Task: estimate the r2SCAN+rVV10 result for LaTlSe₂ in R3̄m, rhombohedral.
Answer: density 6.57 g/cm³, energy above competing phases -4 meV/atom and cohesive energy 4.64 eV/atom

Q: What does r2SCAN+rVV10 give for InScSe₂ in R3̄m, rhombohedral?
A: The volume is 25 Å³ per atom.

Task: estimate the r2SCAN result for Sn₂Cu₂Ca in I4/mmm, tetragonal.
Answer: energy of formation -0.3 eV per atom

Task: estimate the r2SCAN result for Ga₂Rh₅As in Pbam, orthorhombic.
Answer: net moment 0.0 μB per atom

Q: What does r2SCAN give for BeGa2Se4 in I-42m?
A: The volume is 22 Å³ per atom.

Q: What does r2SCAN give for Cu₂SrGe₂ in I4/mmm, tetragonal?
A: The net moment is 0.0 μB per atom.

Q: What does r2SCAN+rVV10 give for vacancy-ordered double perovskite cesium hexachlorostannate?
A: The density is 3.65 g/cm³, the energy above competing phases is -95 meV/atom and the cohesive energy is 3.32 eV/atom.

Q: What does r2SCAN give for Heusler MnCo₂Si?
A: The density is 7.66 g/cm³, the energy above competing phases is -122 meV/atom, the cohesive energy is 4.83 eV/atom and the states at Fermi level is 0.28 per eV per atom.

Task: estimate the r2SCAN+rVV10 result for Sr2PBr in R-3m.
Answer: net moment 0.0 μB per atom

Q: What does r2SCAN give for Ag₂SiS₃ in Cmc2₁, orthorhombic?
A: The density is 4.42 g/cm³ and the cohesive energy is 3.67 eV/atom.
Experimentally, Ag2SiS3 (monoclinic, P21/c) has a density of 4.3988 g/cm³ (calculated from X-ray cell).

Task: estimate the r2SCAN result for Zn₂GeS₄ in I4̄2m, tetragonal.
Answer: volume 21 Å³ per atom

Task: estimate the r2SCAN result for Ag2GeS3 in Cmc21.
Answer: volume 22 Å³ per atom
Experimentally, it has a volume of 22.06 Å³/atom (diffraction).